Simulation summary

We ran HISS on tetragonal CuMg<sub>2</sub>Ru [P4/mmm] and found that its mean atomic volume is 14.8 Å³/atom.

We ran PBEsol on YPtSiGe [Amm2] and found that its mean atomic volume is 18.5 Å³/atom.

When orthorhombic CuLi<sub>7</sub> [Cmmm] is calculated with HISS, the mean atomic volume is 18.6 Å³/atom.

When VWFe [P4/nmm] is calculated with PBEsol, the mean atomic volume is 13.2 Å³/atom.

As measured, LaZn5 (P6/mmm) has a volume of 18.36 Å³/atom (296 K, diffraction). When cubic LaZn<sub>5</sub> [F-43m] is calculated with r²SCAN+SOC, the mean atomic volume is 18.4 Å³/atom.

Experimentally, unstrained PdS (P42/m) has a volume of 17.07 Å³/atom (diffraction). When tetragonal palladium sulfide (+2.4% uniaxial strain parallel to [100]) is calculated with PBEsol, the mean atomic volume is 17.0 Å³/atom.

When C2H12Ga2N2 [P21/c] (at 0.5 GPa) is calculated with rVV10, the mean atomic volume is 9.1 Å³/atom.

When tetragonal NiPt<sub>3</sub> [P4/mmm] is calculated with rSCAN (remark: not the ground state; doubtful), the mean atomic volume is 14.3 Å³/atom.

Experiment gives CdO (Fm-3m) a volume of 12.95 Å³/atom (diffraction). When wurtzite cadmium oxide [P6<sub>3</sub>mc] (starting from the wurtzite structure) is calculated with r2SCAN, the mean atomic volume is 16.5 Å³/atom.

When AgGaSe2 (I-42d) is measured, the volume is 24.26 Å³/atom (diffraction). We ran PBEsol on tetragonal AgGaSe<sub>2</sub> (silver gallium selenide) [P-4m2] and found that its mean atomic volume is 24.5 Å³/atom.

When tetragonal Cs<sub>3</sub>O<sub>4</sub>Ta [I-42m] is calculated with r2SCAN, the mean atomic volume is 27.7 Å³/atom.

We ran HSE12s on tetragonal Co<sub>8</sub>Pt [I4/mmm] (remark: doubtful: it relaxed to a cell whose proportions differ from the given one's by over 8%) and found that its mean atomic volume is 13.1 Å³/atom.

When orthorhombic AlAsB<sub>3</sub>Sb<sub>3</sub> [Pmm2] is calculated with r²SCAN+rVV10, the mean atomic volume is 19.4 Å³/atom.

We ran PBEsol on tetragonal C<sub>2</sub>Fe<sub>2</sub>Sm [I4/mmm] (+3% (100) biaxial strain) and found that its mean atomic volume is 12.0 Å³/atom.

When tetragonal CuZrF<sub>6</sub> (copper(II) hexafluorozirconate) [I4/m] is calculated with PBEsol, the mean atomic volume is 15.8 Å³/atom.

In the lab, unstrained AlKO4Si (P63) shows a volume of 14.35 Å³/atom (diffraction). When tetragonal AlKO<sub>4</sub>Si [I-4] (-0.5% (001) biaxial strain) is calculated with PET-MAD-S 1.6 (machine-learned potential), the mean atomic volume is 15.2 Å³/atom.

When monoclinic PbSeSnTe [P2/m] is calculated with PBEsol, the mean atomic volume is 30.0 Å³/atom.

When CoAgRu5 [R3m] is calculated with SevenNet-0 (machine-learned potential), the mean atomic volume is 14.1 Å³/atom.

When orthorhombic BiCl<sub>4</sub>Li<sub>2</sub>S<sub>2</sub>Sb [Amm2] is calculated with rev-vdW-DF2 (remark: doubtful: two programs disagree under rev-vdW-DF2), the mean atomic volume is 21.6 Å³/atom.

Experiment gives Ti3Pt (Pm-3n) a volume of 15.91 Å³/atom (diffraction). We ran r2SCAN on Ti3Pt [Pm-3n] and found that its mean atomic volume is 15.9 Å³/atom.

Experiment gives MoFeSr2O6 (I4/mmm) a volume of 12.28 Å³/atom (diffraction). We ran MACE-MPA-0 (machine-learned potential) on MoFeSr2O6 [P4/mmm, No. 123] (P4/mmm ordering, 67% unlike pairs) and found that its mean atomic volume is 12.9 Å³/atom.

We ran PBEsol on tetragonal AgBaGa<sub>3</sub> [I4mm] and found that its mean atomic volume is 22.4 Å³/atom.

When rhombohedral Hg<sub>3</sub>Te<sub>5</sub>Zn<sub>2</sub> [R3m] is calculated with r2SCAN, the mean atomic volume is 32.7 Å³/atom.

We ran MACE-MPA-0 (machine-learned potential) on monoclinic Ni<sub>3</sub>RhRu<sub>4</sub> [P2/m] and found that its mean atomic volume is 13.0 Å³/atom.

When Ta5Mo3 [P4/mmm] is calculated with r2SCAN, the mean atomic volume is 17.0 Å³/atom.

When WNb4 [C2/m] is calculated with r2SCAN, the mean atomic volume is 17.5 Å³/atom.

We ran MACE-MPA-0 (machine-learned potential) on monoclinic Al<sub>4</sub>BGaP<sub>6</sub> [Cm] (+1% uniaxial strain parallel to [010]) and found that its mean atomic volume is 19.4 Å³/atom.

When rhombohedral ReB<sub>3</sub> (rhenium triboride) [R-3m] (+3% (0001) biaxial strain) is calculated with SCAN+rVV10, the mean atomic volume is 9.3 Å³/atom.

When rhombohedral LiScSeTe [R3m] is calculated with PBEsol, the mean atomic volume is 28.4 Å³/atom.

When Kr [P63/mmc] (at 2 GPa) is calculated with r²SCAN+D3(BJ), the mean atomic volume is 35.5 Å³/atom.

We ran PBEsol on monoclinic GdS<sub>6</sub>ScY<sub>2</sub> [C2/m] and found that its mean atomic volume is 21.4 Å³/atom.

When orthorhombic NiSi<sub>3</sub>Zr [Cmmm] (at p = 6 GPa) is calculated with HSE06, the mean atomic volume is 14.3 Å³/atom.